First-principles data

Crystal; Symmetry; experiment; Theory; Remark; Result
Ga3PAs2; I-4m2, #119; -; r2SCAN; without LO-TO splitting; highest phonon wavenumber at q = 0 (without LO–TO splitting) 355 cm-1
alpha-oxygen (O); -; -; LDA; -; largest atomic spin magnetic moment 0.578 Bohr magnetons
PbTiO3; Imma; PbTiO3 (P4mm): volume = 12.63 Å³/atom (diffraction); r2SCAN; -; volume per atom 13.2 Å³ per atom
BaAs2; C2/c, #15; -; HSE06; without LO-TO splitting; highest phonon wavenumber at q = 0 (without LO–TO splitting) 142 cm-1